First-principles data

Calculations on dilithium tetrachlorozincate [Pmn2$_1$] with r2SCAN+rVV10 yield an incompressibility of 17 GPa.

Calculations on sphene (calcium titanium silicate) [C2/c] with r2SCAN yield an incompressibility of 136 GPa. Measurements on it find a bulk modulus of 131.4 GPa (titanite structure, A2/a, isothermal, high-pressure phase, fit to data above 3.6 GPa, K' fixed at 4, high-pressure X-ray diffraction).

With r2SCAN, we obtain for PdAu2O4 [I41/a] an incompressibility of 146 GPa.

With r2SCAN, we obtain for HoTiTaO$_6$ [Pna2$_1$] an incompressibility of 200 GPa.

With PBEsol, we obtain for BaDyS2 [Fd-3m] an incompressibility of 73 GPa.

With r2SCAN, we obtain for LiLuNi$_2$B$_8$ [Amm2] an incompressibility of 194 GPa.

Calculations on TmZn$_3$ [Pnma] with r2SCAN yield an incompressibility of 86 GPa.

Calculations on NaAlSiS$_4$ [I$\bar{4}$] with r2SCAN yield an incompressibility of 30 GPa.

With r2SCAN, we obtain for Mo$_4$Ni$_3$Al$_5$B$_4$ [Pmmm] an incompressibility of 216 GPa.

With r2SCAN, we obtain for CeCo12B6 [R-3m] an incompressibility of 222 GPa.

Calculations on cesium strontium iodide [R$\bar{3}$] with r2SCAN+rVV10 yield an incompressibility of 8 GPa.

Calculations on LaPO4 [I41/a] with r2SCAN yield an incompressibility of 148 GPa. In experiments on LaPO4 (P21/c), the bulk modulus is 117 GPa (polycrystal).

With r2SCAN, we obtain for delafossite AgRhO$_2$ an incompressibility of 164 GPa.

With r2SCAN, we obtain for hexagonal ErGaO$_3$ an incompressibility of 184 GPa.

Calculations on t-zirconium oxide with r2SCAN+rVV10 yield an incompressibility of 196 GPa. As measured, ZrO2 (P21/c) has a bulk modulus of 187 GPa (single crystal, average of single-crystal elastic constants from Brillouin scattering).

Calculations on h-yttrium indium oxide with r2SCAN yield an incompressibility of 158 GPa.

With r2SCAN+rVV10, we obtain for thallium tellurite [Pna2$_1$] an incompressibility of 23 GPa.

With r2SCAN, we obtain for Ca$_2$LaSbO$_6$ [Pc] an incompressibility of 135 GPa.

Calculations on sodium trioxovanadate(V) [Ama2] with r2SCAN yield an incompressibility of 23 GPa.

Calculations on NaPaXe$_2$Br$_6$ [Fm$\bar{3}$m] with r2SCAN+rVV10 yield an incompressibility of 13 GPa.

Calculations on KBaSb [P63/mmc] with r2SCAN+rVV10 yield an incompressibility of 26 GPa.

Calculations on Mg2Rh5SiB2 [P4/mbm] with r2SCAN yield an incompressibility of 219 GPa.

With r2SCAN, we obtain for scandium trifluoride [P$\bar{3}$c1] an incompressibility of 160 GPa. In experiments on ScF3 (Pm-3m), the bulk modulus is 60 GPa (powder, high-pressure diffraction in silicone oil).

Calculations on CaPtRh$_2$O$_6$ [Cmcm] with r2SCAN yield an incompressibility of 110 GPa.

Calculations on WNiSi [Cmcm] with r2SCAN yield an incompressibility of 290 GPa.

With r2SCAN, we obtain for Zn$_6$SnO$_8$ [Fm$\bar{3}$m] an incompressibility of 159 GPa.

With r2SCAN, we obtain for Na2PbSnF6 [R3] an incompressibility of 23 GPa.

With r2SCAN, we obtain for lithium disilicate [Ccc2] an incompressibility of 83 GPa.

Calculations on ScNiC$_2$ [Amm2] with r2SCAN yield an incompressibility of 183 GPa.

With r2SCAN, we obtain for PbZr(AsO$_4$)$_2$ [I$\bar{4}$] an incompressibility of 152 GPa.

Calculations on NpTc$_3$C [Pm$\bar{3}$m] with r2SCAN yield an incompressibility of 238 GPa.

With r2SCAN, we obtain for KNaHg$_2$Bi$_2$ [P$\bar{4}$m2] an incompressibility of 32 GPa.